Simulation summary

* Mg2Ru5Sn3 (space group P6_3/mmc, #194): r2SCAN average volume per atom 16 A^3/atom
* Ca2ThBr6 (space group P3m1, #156): rev-vdW-DF2 average volume per atom 31 A^3/atom
* LiMnNiSi (space group P-3m1, #164): r2SCAN average volume per atom 14 A^3/atom
* CoF3 (space group I4/mmm, #139): r2SCAN+U average volume per atom 13 A^3/atom; vs expt.: CoF3 (R-3c): volume = 12.09 Å³/atom (diffraction)